Calculated properties

Task: estimate the DD-r2SCANH with spin-orbit coupling result for TaBa2O3N [Immm, no. 71].
Answer: excess of the smallest direct bandgap over the fundamental bandgap at the DD-r2SCANH level 0.00 eV

Q: What does r2SCAN+U give for Mn(AsF6)F2 [C2/m]?
A: The D_calc is 3.70 g cm⁻³.

Task: estimate the r2SCAN+rVV10 result for Pt2Th [I4/mmm, no. 139].
Answer: heat of formation -1.30 eV atom⁻¹

Q: What does r2SCAN+rVV10 give for vacancy-ordered double perovskite TiCs2Br6?
A: The V/N is 33.2 Å³/atom.

Task: estimate the rev-vdW-DF2 result for RuLaSi [P4/nmm, no. 129].
Answer: total magnetic moment per atom 0.00 μB/atom

Task: estimate the DFT-r2SCAN result for Na2BaO4 [I-42d, no. 122].
Answer: total magnetic moment per atom 0.00 μB/atom

Q: What does DFT-PBEsol give for Li6Sb4S9 [C2/m]?
A: The V/N is 20.9 Å³/atom.

Q: What does r2SCANh give for NiAs-type MnSe [P6_3/mmc, no. 194]?
A: The V/N is 20.1 Å³/atom.
Experiment gives MnSe (P63mc) a volume of 24.70 Å³/atom (diffraction).

Q: What does DFT-r2SCAN give for CuTaS2 [P63mc]?
A: The bulk elastic modulus is 135 GPa.

Q: What does DFT-PBE give for CeTe [Cmcm]?
A: The largest local moment is 1.27 μB, the spontaneous magnetization is 0.31 T, the absolute DOS spin polarization at EF is 76 % and the energy of the lowest non-ferromagnetic order relative to the ferromagnetic state is 13 meV per magnetic atom.
When CeTe (Fm-3m) is measured, the ordered moment is 0.3 μB (for Ce).

Task: estimate the DFT-r2SCAN result for Ni2GdAs2 [I4/mmm, no. 139].
Answer: V/N 16.1 Å³/atom

Q: What does DFT-r2SCAN give for VNaTeO6 [Ima2, no. 46]?
A: The heat of formation is -1.78 eV atom⁻¹.

Task: estimate the r2SCAN+rVV10 result for NaNb2Se4 [P3m1].
Answer: V/N 21.9 Å³/atom

Q: What does r2SCAN+U give for V3Cr3O10 [P-1, no. 2]?
A: The heat of formation is -2.42 eV atom⁻¹.

Q: What does GW (G0W0@r2SCAN) give for LiSiBO4 [I-4, no. 82] (start: r²SCAN)?
A: The calculated energy gap is 10.34 eV.

Task: estimate the DFT-r2SCAN result for MnReV [I4mm, no. 107].
Answer: D_calc 11.86 g cm⁻³, ΔE vs. competing phases 126 meV per atom, cohesive energy of the solid 5.31 eV atom⁻¹ and Fermi-level density of states 0.49 per eV per atom

Task: estimate the DFT-r2SCAN result for V13Al3 [Pm-3m].
Answer: V/N 14.1 Å³/atom

Task: estimate the DFT-r2SCAN result for TiIn2OBr4 [P4mm, no. 99].
Answer: D_calc 4.37 g cm⁻³, ΔE vs. competing phases 63 meV per atom and cohesive energy of the solid 3.60 eV atom⁻¹

Task: estimate the PBEsol, harmonic result for Ga2Ca [P6_3/mmc, no. 194].
Answer: lowest Γ-point optical phonon frequency (PBEsol, negative if imaginary) 110 1/cm, GGA-PBEsol frequency of the top Gamma-point phonon excluding the LO shift 238 1/cm, minimum phonon wavenumber over wave vectors that double the unit cell (DFT-PBEsol, negative when imaginary) 73 1/cm, most negative imaginary-mode wavenumber calculated with the PBEsol functional (0 if none) 0 1/cm, highest phonon frequency calculated with PBEsol 242 1/cm and centroid of the PBEsol phonon density of states 156 1/cm

Task: estimate the r2SCAN+U result for FeMg6O8 [Fm-3m, no. 225].
Answer: largest local moment 1.89 μB, spontaneous magnetization 0.00 T and energy of the lowest non-ferromagnetic order relative to the ferromagnetic state -1 meV per magnetic atom

Task: estimate the DFT-PBE result for PdMnGe [P-62m, no. 189].
Answer: D_calc 8.53 g cm⁻³, ΔE vs. competing phases 51 meV per atom, cohesive energy of the solid 4.05 eV atom⁻¹ and Fermi-level density of states 0.35 per eV per atom

Q: What does r2SCAN+rVV10 give for CrZnCsSe3 [Cmcm, no. 63] (remark: the magnetic order is undecided)?
A: The largest local moment is 3.03 μB, the spontaneous magnetization is 0.23 T and the energy of the lowest non-ferromagnetic order relative to the ferromagnetic state is 1 meV per magnetic atom.

Task: estimate the G0W0@r2SCAN, before the exciton result for AlLiS2 [Pna2_1, no. 33].
Answer: calculated QP gap Eg (G₀W₀, no e–h interaction) 6.30 eV

Q: What does r2SCAN+rVV10 give for BaBeO4H4 [P-1, no. 2]?
A: The total magnetic moment per atom is 0.00 μB/atom.